First-principles data

ZrTiO4 [Pmn21], -0.8% biaxial strain in the (010) plane by DFT-PBEsol → total energy per atom referenced to zero strain 1.406 meV per atom, average of the two in-plane principal stresses (tension taken as positive) -1.406 GPa
Li2PbGeS4 [I-4], (001) in-plane biaxial strain of -3%, no out-of-plane cell relaxation by SevenNet-0 (machine-learned potential) → total energy per atom referenced to zero strain 8.759 meV per atom, average of the two in-plane principal stresses (tension taken as positive) -2.003 GPa
Si2GeSn [P-6m2], +1.2% biaxial strain in the (0001) plane by DFT-PBEsol → V/N 24 Å³/atom
body-centered cubic lanthanum, at 4 GPa by DFT (LDA) → density of states N(E) averaged over approximately EF ± 0.2 eV 2.637 states/eV per atom, average electron speed at the Fermi level 3.571 10⁵ m/s
Ge5S2Se3 [C2/m] by DFT-HSE06 → calculated Eg (direct) 0.163 eV
VNbSe4 [P-6m2] by SevenNet-0 (machine-learned potential) (remark: doubtful: it includes the strain energy of another functional's geometry) → heat of formation -0.7 eV per atom
LuScTa2O8 [P2] by revPBE → heat of formation -3.1 eV per atom
Li6SbBi [R-3m] by DFT-r2SCAN → average electron effective mass 0.35 m0
MnCd2Zn3O6 [P3m1] by PET-OMat-S (machine-learned potential) → V/N 14 Å³/atom
Ba2BiTaO6 [P4/mmm] by HSEsol → calculated band-gap energy 0.0 eV; vs lab value: Ba2BiTaO6 (R-3): band gap 3.2 eV (film, 40 nm, optical absorption)
Ge2CO2, 2D form, isotropic in-plane strain of -3% by PET-MAD-S 1.6 (machine-learned potential) (remark: without LO-TO splitting) → ω_max(Γ) 894 1/cm
Ba3B2As4 [P2_12_12_1], at 4 GPa by DFT-r2SCAN → calculated Eg (direct) 1.579 eV
WMo3SeTe7, 2D form by RPBE → density of states N(E) averaged over approximately EF ± 0.2 eV 0.286 states/eV per atom
RuPt [P-6m2], biaxial ε∥ = +1.5%, (11-20) plane by optB88-vdW → density of states N(E) averaged over approximately EF ± 0.2 eV 1.531 states/eV per atom, average electron speed at the Fermi level 3.379 10⁵ m/s, total energy per atom referenced to zero strain 8.953 meV per atom, average of the two in-plane principal stresses (tension taken as positive) 6.188 GPa
Sc2PCl2Br [P2/m] by PBE+D3(BJ) → minimum optical phonon frequency ω_min at the Γ point (imaginary modes negative) -54.81 1/cm
Li2TaSbO6 [P4/m] by PET-OMAD-S (machine-learned potential) → V/N 11 Å³/atom
cobalt monosilicide [Fm-3m] by DFT-r2SCAN → heat of formation 0.3 eV per atom; vs lab value: CoSi (P213): formation enthalpy -100.4 kJ/mol (298 K)
Ba2NbSnO6 [Pmm2] by DFT-PBE → heat of formation -2.5 eV per atom
In2Sc5N7 [I-4m2] by PET-OMat-S (machine-learned potential) → heat of formation -1.2 eV per atom
Mo2SSeTe2 [P3m1], biaxial ε∥ = +1.5%, (0001) plane by PBE+D3(BJ) (remark: doubtful: the gap is so narrow that the bands may be crossed or inverted) → calculated band-gap energy 0.1 eV
PtNi5 [Pmmm], -3% strain along [001], no Poisson relaxation by DFT-PBE → average nearest-neighbor distance 2.410 angstrom, smallest first-neighbour distance of platinum 2.551 angstrom, longest Pt–neighbour distance in the first coordination sphere 2.600 angstrom
InBP2 [P3m1] by DFT-r2SCAN → heat of formation 0.1 eV per atom
MgZnO2 [P3m1], +1.2% biaxial strain in the (0001) plane by DFT-PBE → total energy per atom referenced to zero strain 2.028 meV per atom, average of the two in-plane principal stresses (tension taken as positive) 2.280 GPa
Al3As2Sb [I-4m2], at the lattice parameters of Ga3As2Sb by PET-MAD-S 1.6 (machine-learned potential) → modulus of rigidity (Hill average) 35.05 GPa, Hill-averaged Young's modulus 88.86 GPa, second-order elastic constant C11 115.4 GPa, second-order elastic constant C12 27.05 GPa, second-order elastic constant C13 48.53 GPa, second-order elastic constant C33 94.81 GPa